{"formula": "CoPd2NiSi4", "sg": "Pm", "xc": "MACE-MPA-0 (machine-learned potential)", "lowest optical phonon at the zone centre (negative if imaginary) [cm⁻¹]": 98.71}
{"formula": "CrRaS₂", "sg": "P4/nmm", "case": "+4.5% (001) biaxial strain", "xc": "LDA", "volume [Å³/atom]": 24.9}
{"formula": "Cu₂Ag₂Co", "sg": "I4/mmm", "xc": "LDA", "bulk modulus [GPa]": 172}
{"formula": "Nd2CuO4", "sg": "I4/mmm", "case": "at 1.5 GPa", "xc": "PBEsol", "lattice constant a [Å]": 3.886, "lattice constant c [Å]": 11.69, "density [g/cm³]": 7.827, "mean distance to the nearest neighbour [Å]": 2.143, "shortest distance from O to its first shell of neighbours [Å]": 1.943, "longest distance from O to its first shell of neighbours [Å]": 2.293, "experiment": "Nd2CuO4 (I4/mmm) at ambient pressure: a = 3.949, c = 12.187 Å (293 K, diffraction); Nd2CuO4 (tetragonal, I4/mmm) at ambient pressure: density 7.3 g/cm³"}
{"formula": "TiAg2Al4", "sg": "R-3m", "xc": "rSCAN", "remark": "doubtful: it includes the strain energy of another functional's geometry", "energy of formation [eV/atom]": -0.14}
{"formula": "BaRuN3", "sg": "Cmcm", "xc": "r²SCAN", "density [g/cm³]": 5.822, "mean distance to the nearest neighbour [Å]": 1.805, "lattice constant a [Å]": 4.161, "lattice constant b [Å]": 13.22, "lattice constant c [Å]": 5.816, "shortest distance from Ru to another atom [Å]": 1.858}
{"formula": "Ga₅Sb₃Se₃", "sg": "Pmm2", "xc": "BEEF-vdW", "calculated band gap [eV]": 0.00}
{"formula": "HfZr6In", "sg": "Amm2", "case": "+1.6% uniaxial strain along [001], other dimensions held", "xc": "HSE06", "density of states within about 0.4 eV of the Fermi level [states/eV per atom]": 0.941, "energy relative to the unstrained cell [meV/atom]": 3.098, "uniaxial stress, positive in tension [GPa]": 2.612}
{"formula": "C₂₆H₁₆O₂", "sg": "P2₁/c", "case": "+2% (010) biaxial strain", "xc": "r²SCAN+D3(BJ)", "lattice constant a [Å]": 17.99, "lattice constant b [Å]": 7.246, "lattice constant c [Å]": 6.681, "density [g/cm³]": 1.389, "mean distance to the nearest neighbour [Å]": 1.164, "shortest distance from C to its first shell of neighbours [Å]": 1.077, "experiment": "C26H16O2 (P21/c): a = 17.914, b = 7.661, c = 6.658 Å (single crystal, 296 K, single-crystal X-ray diffraction, on the paper's own axes)"}
{"formula": "GeIn2Te4", "sg": "I-4", "xc": "r²SCAN", "remark": "doubtful", "mean electron mass [m_e]": 0.58}
{"formula": "Sn₂Ti₃Zr₃", "sg": "P-6m2", "xc": "BLYP", "density of states within about 0.2 eV of the Fermi level [states/eV per atom]": 1.044}
{"formula": "SnSi5C6", "sg": "P-4m2", "xc": "r²SCAN", "energy of formation [eV/atom]": -0.11}
{"formula": "ZnSiO3", "sg": "R32", "case": "-1.5% biaxial strain in the (0001) plane, other dimensions held", "xc": "r²SCAN", "calculated smallest direct gap [eV]": 4.648}
{"formula": "Bi₂LuY", "sg": "P4/mmm", "case": "in the unit cell of YUBi₂", "xc": "PBEsol", "remark": "without LO-TO splitting", "top optical phonon [cm-1]": 152}
{"formula": "Eu₄Sb₂O", "sg": "I4/mmm", "xc": "TASK", "density of states within about 0.2 eV of the Fermi level [states/eV per atom]": 0.170, "spin polarisation near the Fermi level [%]": 100, "largest spin moment on one atom [μB]": 6.628}
{"formula": "MnUBa₂S₆", "sg": "Fm-3m", "case": "+1.5% strain along the [110] axis, no transverse cell relaxation", "xc": "PBEsol", "largest spin moment on one atom [μB]": 3.678, "energy relative to the unstrained cell [meV/atom]": 1.679, "uniaxial stress, positive in tension [GPa]": 1.484}
{"formula": "AgHfSi₂", "sg": "P4/nmm", "xc": "HSE06", "remark": "doubtful: the k-mesh, or the interpolation on it, may be too coarse", "density of states within about 0.2 eV of the Fermi level [states/eV per atom]": 0.375}
{"formula": "β-molybdenum digermanide", "sg": "I4/mmm", "case": "+3% strain along the [100] axis, no transverse cell relaxation", "xc": "r²SCAN", "calculated band gap [eV]": 0.00, "experiment": "unstrained MoGe2 (phase not stated): band gap 0 eV (metallic, no gap)"}
{"formula": "Al₄In₃P₄As₃", "sg": "R3m", "case": "at p = 1.5 GPa", "xc": "PET-MAD-S 1.6 (machine-learned potential)", "volume [Å³/atom]": 23.2}
{"formula": "YB6", "sg": "Pm-3m", "case": "+2% biaxial strain in the (110) plane", "xc": "LAK", "volume [Å³/atom]": 10.1}
{"formula": "HgSn₂Pb₂S₅", "sg": "Cm", "case": "+0.5% (001) biaxial strain", "xc": "r²SCAN", "remark": "doubtful", "hole mass (harmonic mean over directions) [m_e]": 0.340}
{"formula": "CrFe2Rh", "sg": "I4/mmm", "xc": "LDA", "remark": "doubtful", "net moment [μB/atom]": 0.39}
{"formula": "AuTa", "sg": "P4/mmm", "xc": "SevenNet-l3i5 (machine-learned potential)", "energy of formation [eV/atom]": -0.01}
{"formula": "IrCs₄S₄", "sg": "C2/m", "case": "+1.5% strain applied along the [100] axis", "xc": "r²SCAN+D3(BJ)", "remark": "not the ground state", "net moment [μB/atom]": 0.33}
{"formula": "Hf₄CAs", "sg": "I4₁md", "xc": "optB86b-vdW", "density of states within about 0.4 eV of the Fermi level [states/eV per atom]": 0.447}
{"formula": "CH3F2NOS", "sg": "P-1", "case": "+1% biaxial strain in the (100) plane", "xc": "rVV10", "energy relative to the unstrained cell [meV/atom]": 0.133, "mean in-plane stress, positive in tension [GPa]": 0.189}
{"formula": "Ti₂Mg₂SrO₇", "sg": "P1", "xc": "r²SCAN", "volume [Å³/atom]": 11.1}
{"formula": "InY₃S₆", "sg": "Cmc2₁", "case": "-0.75% strain applied along the [100] axis", "xc": "r²SCAN", "calculated smallest direct gap [eV]": 2.583}
{"formula": "Yb₄Sb₂O", "sg": "I4/mmm", "xc": "r²SCAN+D4", "remark": "4f levels left out", "calculated band gap [eV]": 0.96}
{"formula": "Rb2NaSbO4", "sg": "I-4", "case": "on the lattice of K2NaSbO4", "xc": "PBEsol", "elastic constant C33 [GPa]": 36.47, "elastic constant C44 [GPa]": 11.51, "Poisson's ratio (Hill average)": 0.410, "longitudinal speed of sound in a polycrystal [km/s]": 3.542, "transverse speed of sound in a polycrystal [km/s]": 1.381, "elastic Debye temperature [K]": 176.8}
{"formula": "Ge₂H₁₂B₂N₂", "sg": "P2₁/c", "case": "at p = 1 GPa", "xc": "HSE06", "calculated smallest direct gap [eV]": 4.803}
{"formula": "GaHf₄GeB₂", "sg": "P-6m2", "xc": "r²SCAN", "elastic constant C33 [GPa]": 198.6, "elastic constant C44 [GPa]": 89.80, "Poisson's ratio (Hill average)": 0.230, "longitudinal speed of sound in a polycrystal [km/s]": 4.705, "transverse speed of sound in a polycrystal [km/s]": 2.787, "elastic Debye temperature [K]": 355.6}